DFT results

Within r2SCAN, the (011) surface of LiSr2Ga7 (C222) is found to have a surface energy of 0.80 J/m². Within r²SCAN+rVV10, the (031) face of orthorhombic Mg3Ni2Al9 (Immm) (NSP calculation) is found to have a work function of 4.17 eV. Within r2SCAN, the (11-1) face of monoclinic Pd4AuB (C2/m) is found to have a surface energy of 1.59 J/m². Within r2SCAN, trigonal Ti5TaC3 (P-3m1) is found to have a density of 6.28 g/cm³, an energy above competing phases of 39 meV/atom, a cohesive energy of 6.73 eV/atom and a states at Fermi level of 0.49 per eV per atom. Within r2SCAN, NaPd6Sn4 (P-6m2) is found to have a bulk modulus of 111 GPa. cubic Cs2AgBiF6 (Fm-3m) was studied in HSE06, where its calculated band gap equals 4.30 eV. tetragonal CaAl2O4 (P4122) was studied in an estimate of Ce³⁺'s light (PBEsol ΔSCF and a learned potential's force constants), where its estimated Stokes shift of Ce³⁺ equals 0.24 eV and its estimated width of each of Ce³⁺'s two emission bands at 300 K equals 211 meV. Within r2SCAN, cubic Ca6TiO8 (Fm-3m) is found to have an electronic permittivity by r2SCAN of 3.58. monoclinic Sc4TcGa (P21/m) was studied in r2SCAN, where its bulk modulus equals 81 GPa. Within DD-RSH-CAM with spin-orbit coupling, Ca3SbBO3 (P63/mmc) is found to have a calculated band gap of 3.27 eV. Within r2SCAN, the (210) surface of CsHg2Bi (Pnma) is found to have a surface energy of 0.15 J/m². Within r2SCAN, hexagonal Pr2Ir3Al (P63/mmc) is found to have a shear modulus of 62 GPa and a Young's modulus of 165 GPa. The (113) surface of LaZrPd6 (P4/mmm) was studied in r2SCAN, where its surface energy equals 1.56 J/m². Within r2SCAN, the (100) face of tetragonal LaRhGe3 (I4mm) is found to have a surface energy of 1.03 J/m². orthorhombic TiNb2N4 (Cmcm) was studied in r2SCAN, where its density equals 6.49 g/cm³, its energy above competing phases equals 142 meV/atom, its cohesive energy equals 6.48 eV/atom and its states at Fermi level equals 0.32 per eV per atom. rhombohedral Si19Te8 (R3c) was studied in r2SCAN, where its formation energy equals 0.05 eV per atom. Within r2SCAN, Sc2ZrCo (Cmcm) is found to have a volume of 20.1 Å³ per atom. Within r²SCAN+rVV10, trigonal Gd2AsI2 (P-3m1) (remark: the magnetic order is undecided) is found to have a largest atomic moment of 7.05 μB, a magnetisation of 0.00 T, a size of the spin polarisation at Fermi level of 0.00 % and a lead of parallel spins over the best other order of -4 meV per magnetic atom. rhombohedral AuInO2 (R-3m) was studied in r²SCAN for the defects, against the other code's G0W0 band edges, where its p-type doping limit above G0W0's valence-band top equals -0.42 eV and its n-type doping limit below G0W0's conduction-band bottom equals -0.27 eV. Sr3MgTa2O9 (P-3m1) was studied in HSE06, where its calculated least direct gap equals 5.12 eV. tetragonal SrCa2BN3 (P4/mmm) was studied in r2SCAN, where its volume equals 15.8 Å³ per atom. Within r2SCAN, Hf6CN2 (P-31m) is found to have a volume of 15.8 Å³ per atom. monoclinic ThHf5N6 (C2/m) was studied in r2SCAN, where its net magnetic moment equals 0.00 μB per atom. Within r²SCAN+rVV10, tetragonal LiEu2Hg (P4/mmm) is found to have a largest atomic moment of 6.97 μB, a magnetisation of 0.00 T, a size of the spin polarisation at Fermi level of 0.00 % and a lead of parallel spins over the best other order of -26 meV per magnetic atom. tetragonal TaMo4 (I4/mmm) was studied in r2SCAN, where its formation energy equals -0.12 eV per atom. Within HSE06, CaAl2Si2-type BaCd2As2 (P-3m1) is found to have a complexity factor of the holes in HSE06 of 0.8, a hole mass in HSE06, in the lightest direction of 0.28 mₑ, a hole mass in HSE06, in the heaviest direction of 0.57 mₑ, a least vertical distance from the holes' band to the next, near its edge, in HSE06 of 0.08 eV, an assured complexity factor of the holes in HSE06 of 0.8 and an assured density-of-states mass of the holes in HSE06 of 0.29 mₑ. Within r²SCAN, for its lowest face, Sc3Al2B2 (Cmmm) is found to have a surface energy of 1.55 J/m² and a work function of 3.50 eV. The (112) surface of BaCaTe4 (P4/nbm) (another cut) was studied in r²SCAN+rVV10, where its surface energy equals 0.60 J/m². Within r²SCAN+rVV10, the (10-2) face of monoclinic Ac2OsO6 (P21/c) is found to have a surface energy of 0.76 J/m². As-site Ge in tetragonal MgAs2 (I4122) was studied in the study of a defect (r²SCAN, against HSE06's band edges), where its defect's formation energy in mid-gap, under the growth that favours it equals 1.36 eV. The (311) surface of MgCr2S4 (Fd-3m) was studied in the study of adsorption in HSE06+D4 (starting from r²SCAN+rVV10's structures), where its adsorption energy of CO by HSE06+D4 equals -0.86 eV. hexagonal Mg14GaAl (P-6m2) was studied in r2SCAN, where its bulk modulus equals 43 GPa.